Simulation summary

[LDA] CaYSe2 (P4/mmm): computed band-gap energy = 0.0 eV
[r²SCAN] Pt4NiCu3 (P4/mmm): density of states N(E) averaged over approximately E_F ± 0.4 eV = 0.781 states/eV per atom, near-E_F spin polarization = -25.53 %, largest on-site spin moment = 1.121 μB, orbital magnetic moment μ_L of the most magnetic species = 0.065 μB
[r²SCAN] MoPt2 (I4/mmm): computed band-gap energy = 0.0 eV
[r2SCAN+SOC] MnAsTe2 (R-3m), 1 + 1 superlattice: density of states N(E) averaged over approximately E_F ± 0.4 eV = 0.609 states/eV per atom, largest on-site spin moment = 4.144 μB, magnitude of the largest atomic orbital magnetic moment = 0.027 μB
[SOGGA] Mo2RuPtSi2 (Pmc21), 1 + 1 superlattice: density of states N(E) averaged over approximately E_F ± 0.4 eV = 0.738 states/eV per atom
[LDA] VFe2Si (F-43m): computed band-gap energy = 0.0 eV
[LDA] Y3PSbAs (P4/mmm), 1 + 1 superlattice (remark: doubtful: the k-mesh, or the interpolation on it, may be too coarse): density of states N(E) averaged over approximately E_F ± 0.4 eV = 0.130 states/eV per atom
[PET-OMAD-S (machine-learned potential)] La2Pt2CuAuZn4 (P-4m2), 1 + 1 superlattice (remark: doubtful: it relaxed to a cell whose proportions differ from the given one's by over 8%): ΔH_f = -0.6 eV atom⁻¹
[PBEsol] M-fergusonite lutetium orthoniobate: directional harmonic mean hole mass ⟨1/m_h*⟩⁻¹ = 1.756 mₑ
[mBJ] Be8CoIrAl2 (P-4m2), 1 + 1 superlattice (remark: doubtful): average electron effective mass = 0.22 mₑ
[HSE03] ordered Mg0.75Zn0.25Se (P-43m): optical reflectance for 589 nm light = 15.28 %, index of refraction at 589 nm = 2.283, 589 nm extinction coefficient = 0.000, index of refraction at 193 nm = 2.546, 193 nm extinction coefficient = 1.756
[PBEsol] WMoRuRh (P4mm), 1 + 1 superlattice: density of states N(E) averaged over approximately E_F ± 0.4 eV = 0.755 states/eV per atom
[PBEsol+DMFT] NiSiGe (P4/nmm), 1 + 1 superlattice: computed band-gap energy = 0.0 eV
[r²SCAN] Ta2MoWN2 (P21/m), 2 + 2 superlattice: ΔH_f = -0.9 eV atom⁻¹
[HSE06] Ni2B (P63/mmc) (remark: doubtful: it includes the strain energy of another functional's geometry): ΔH_f = 0.0 eV atom⁻¹ [experimental value: Ni2B (tetragonal, I4/mcm): formation enthalpy -63.8 kJ/mol (298 K)]
[BLYP] FeCoRuGe (P3m1), 3 + 3 superlattice (remark: doubtful: it includes the strain energy of another functional's geometry): ΔH_f = 0.0 eV atom⁻¹
[SevenNet-0 (machine-learned potential)] CrIr (Pmma): cell volume per atom = 13 Å³/atom
[HSE06] Lu2NAs (R-3m): computed band-gap energy = 0.0 eV
[PET-OMat-S (machine-learned potential)] Ta2Nb2Mn3Fe (Pmm2), 2 + 2 superlattice: cell volume per atom = 14 Å³/atom
[PBEsol] MgAuB4 (P6/mmm), 1 + 1 superlattice: density of states N(E) averaged over approximately E_F ± 0.4 eV = 0.285 states/eV per atom
[r²SCAN] CoSiGe (P4/nbm), 2 + 2 superlattice: computed band-gap energy = 0.0 eV
[PBEsol] Hf2ZrTaW4Si4 (Amm2), 1 + 1 superlattice: density of states N(E) averaged over approximately E_F ± 0.4 eV = 0.657 states/eV per atom
[r2SCAN+D3(BJ)] SiSe2 (Ibam) (remark: doubtful: it relaxed to a cell whose proportions differ from the given one's by over 8%): Voigt–Reuss–Hill shear modulus = 6.41 GPa, VRH Young's modulus = 16.78 GPa, Poisson's ratio (Hill) = 0.310
[PBEsol] AlB2-type TaB2 (P6/mmm): bulk modulus K = 319 GPa [experimental value: bulk modulus 336.3 GPa (AlB2-type hexagonal, powder, equation of state from high-pressure X-ray diffraction)]